1. hexagonal Mg₂O₈Pt₃ (space group P6₃mc, No. 186): DFT (PBEsol) (remark: without LO-TO splitting) top optical phonon 659 cm-1
2. Ti (space group P6/mmm), at 4 GPa: PET-OMAD-S (machine-learned potential) (remark: without LO-TO splitting) top optical phonon 213 cm-1
3. orthorhombic ClIn₂Sb (space group Pmn2₁, No. 31), +2% uniaxial strain along [010], other dimensions held: DFT (PBEsol) (remark: without LO-TO splitting) top optical phonon 212 cm-1
4. BaSrTi2O6 (space group Pmm2): DFT (PBEsol) (remark: without LO-TO splitting) top optical phonon 762 cm-1
5. trigonal As₂B₂GaP (space group P3m1, No. 156): DFT (PBEsol) (remark: without LO-TO splitting) top optical phonon 662 cm-1
6. monoclinic Al₂AsP (space group Pm, No. 6): DFT (PBEsol) (remark: without LO-TO splitting) top optical phonon 428 cm-1
7. trigonal GeSi (space group P3m1, No. 156): GFN1-xTB (tight binding) (remark: without LO-TO splitting) top optical phonon 387 cm-1; vs lab value: Si0.5Ge0.5 (diamond-type random alloy, Fd-3m): highest zone-centre phonon 490 cm⁻¹ (film, 300 K, Raman scattering)
8. tetragonal Ba₂HfO₆Pb (space group P4/mmm, No. 123): SevenNet-0 (machine-learned potential) (remark: without LO-TO splitting) top optical phonon 684 cm-1
9. monoclinic Al₂Ga₂PSb₃ (space group Pm, No. 6), +1.5% biaxial strain in the (001) plane: MACE-MPA-0+D3(BJ) (machine-learned potential) (remark: without LO-TO splitting) top optical phonon 395 cm-1
10. tetragonal Br₄Cl₂Li₂Sn (space group I4/mmm, No. 139): MACE-MPA-0 (machine-learned potential) (remark: without LO-TO splitting) top optical phonon 304 cm-1
11. B1 ClCs: DFT (PBEsol) (remark: without LO-TO splitting) top optical phonon 98 cm-1; vs lab value: ClCs (Pm-3m): highest zone-centre phonon 101 cm⁻¹ (film, far-infrared transmission)
12. Cd2SSe (space group P3m1), +1.5% uniaxial strain along [0001], other dimensions held: DFT (LDA) (remark: without LO-TO splitting) top optical phonon 267 cm-1
13. trigonal MgPb₃Te₆Zn₂ (space group P3m1, No. 156): PET-OMat-S (machine-learned potential) (remark: without LO-TO splitting) top optical phonon 241 cm-1
14. WC-type NbN (space group P-6m2), +1% uniaxial strain along [1-100]: DFT (PBEsol) (remark: without LO-TO splitting) top optical phonon 543 cm-1
15. rhombohedral N₂SrZr (space group R3̄m, No. 166), -0.8% biaxial strain in the (0001) plane: DFT (LDA) (remark: without LO-TO splitting) top optical phonon 611 cm-1
16. B1 CHf, -2% biaxial strain in the (001) plane: PET-OMat-S (machine-learned potential) (remark: without LO-TO splitting) top optical phonon 438 cm-1
17. rhombohedral As₄In₅N (space group R3m, No. 160): MACE-MPA-0 (machine-learned potential) (remark: without LO-TO splitting) top optical phonon 508 cm-1
18. tetragonal MgNb₂O₆ (space group P4₂/mnm, No. 136): SevenNet-l3i5 (machine-learned potential) (remark: without LO-TO splitting) top optical phonon 815 cm-1; vs lab value: MgNb2O6 (Pbcn): highest zone-centre phonon 906.8 cm⁻¹ (powder, doped, Raman)
19. cubic perovskite AlO₃Y: DFT (PBE) (remark: without LO-TO splitting) top optical phonon 757 cm-1
20. tetragonal ClMg₂P (space group P4̄m2, No. 115): PET-OMat-S (machine-learned potential) (remark: without LO-TO splitting) top optical phonon 371 cm-1
21. S₄TaW, sheet, +1.5% uniaxial strain in its plane, at right angles to a shortest lattice vector: DFT (PBEsol) (remark: without LO-TO splitting) top optical phonon 396 cm-1
22. tetragonal HfN₂Ti (space group P4/mmm, No. 123), +1.6% uniaxial strain along [110], other dimensions held: PET-OMat-S (machine-learned potential) (remark: without LO-TO splitting) top optical phonon 537 cm-1
23. hexagonal GaInSSe (space group P6̄m2, No. 187), at 4 GPa: PBE+D3(BJ) (remark: without LO-TO splitting) top optical phonon 350 cm-1
24. trigonal Te (space group P3121), +0.75% uniaxial strain along [11-20]: DFT (LDA) (remark: without LO-TO splitting) top optical phonon 125 cm-1; vs lab value: unstrained Te (P3221): highest zone-centre phonon 141 cm⁻¹ (Raman at room temperature)
25. tetragonal HgPb₄Pt (space group I422, No. 97): SevenNet-0 (machine-learned potential) (remark: without LO-TO splitting) top optical phonon 123 cm-1
26. wurtzite BeTe: DFT (PBE) (remark: without LO-TO splitting) top optical phonon 494 cm-1; vs lab value: BeTe (F-43m): highest zone-centre phonon 461 cm⁻¹ (film, Raman scattering)
27. rhombohedral Hf₂N₅Nb₃ (space group R3̄m, No. 166): PET-OMAD-S (machine-learned potential) (remark: without LO-TO splitting) top optical phonon 579 cm-1
28. cubic C (space group Fd3̄m, No. 227), -1.5% biaxial strain in the (001) plane: r2SCAN+D3(BJ)-ATM (remark: without LO-TO splitting) top optical phonon 1368 cm-1; vs lab value: unstrained C (diamond, Fd-3m): highest zone-centre phonon 1332 cm⁻¹ (single crystal, Raman)
29. monoclinic AlIn₃O₆ (space group Cm, No. 8): SevenNet-0 (machine-learned potential) (remark: doubtful: it relaxed to a cell whose proportions differ from the given one's by over 8%; without LO-TO splitting) top optical phonon 661 cm-1
30. rhombohedral InTe (space group R3m, No. 160): PBE+D3(BJ) (remark: without LO-TO splitting) top optical phonon 203 cm-1
31. rhombohedral AsGaInP (space group R3m, No. 160), +1% biaxial strain in the (0001) plane: DFT (PBE) (remark: without LO-TO splitting) top optical phonon 321 cm-1
32. trigonal Hf₄Se₁₀Zr (space group P3̄m1, No. 164): MACE-MPA-0+D3(BJ) (machine-learned potential) (remark: without LO-TO splitting) top optical phonon 231 cm-1